Calculated properties

Calculations on TaO2I2 in I4/mmm, No. 139 with PBE yield a volume of 29 Å³/atom.

With HSE06, we obtain for Ca3BN3 in P4/mmm a volume of 15 Å³/atom. Measurements on Ca3BN3 (P4/mmm) find a volume of 14.78 Å³/atom (diffraction).

Calculations on TiP (titanium monophosphide) in P6_3/mmc, No. 194 with PBEsol yield a volume of 15 Å³/atom.

Calculations on PdCu2H2 in P-3m1, No. 164 with r²SCAN yield a volume of 9 Å³/atom.

With r²SCAN+D4, we obtain for WOCl4 (tungsten(VI) oxytetrachloride) in P4, No. 75 a volume of 28 Å³/atom. In experiments on WOCl4 (I4), the volume is 23.94 Å³/atom (diffraction).

Calculations on Cd3PI2Br in Pm with HSE06+D3 yield a volume of 33 Å³/atom.

With r²SCAN, we obtain for Pb2(C2O4)Br2 in C2/m a volume of 18 Å³/atom.

Calculations on K2PdBr3F in Amm2, No. 38 with r²SCAN yield a volume of 28 Å³/atom.

With r²SCAN, we obtain for Sr3PbN in Pnma, No. 62 a volume of 30 Å³/atom.

Calculations on BaCuTeF in P4/nmm, No. 129 with r²SCAN yield a volume of 23 Å³/atom.

Calculations on Hf2N2Te in P-3m1, No. 164 with r²SCAN yield a volume of 16 Å³/atom.

Calculations on SiNBr in Pca2_1, No. 29 with r²SCAN+rVV10 yield a volume of 19 Å³/atom.

Calculations on BaPt2 in P4_332, No. 212 with PBE yield a volume of 28 Å³/atom.

With HSE06+D3, we obtain for ZrSe2S in P2_1/m, No. 11 a volume of 22 Å³/atom.

Calculations on W3SiP2 in Amm2, No. 38 with r²SCAN yield a volume of 15 Å³/atom.

With r²SCAN, we obtain for Sr2YVO6 in P2_1/c, No. 14 a volume of 13 Å³/atom.